Computed values

Formula; Symmetry; measured; Method; Mean atomic volume at room temperature including lattice vibrations from r2SCAN with a Hubbard U correction [Å³ per atom]
Sr₉Ni₇O₂₁; R3̄c; -; r²SCAN+U, at 300 K with vibrations; 12.70
Na₄Cu₃FeO₈; R3̄m; -; r²SCAN+U, at 300 K with vibrations; 10.38
CaCrO₃; Pnma; -; r²SCAN+U, at 300 K with vibrations; 10.62
tetragonal spinel Mn₂TiO₄; -; volume 11.64 Å³/atom (diffraction); r²SCAN+U, at 300 K with vibrations; 11.79
Mg7NiO8; P4/mmm; -; r²SCAN+U, at 300 K with vibrations; 9.42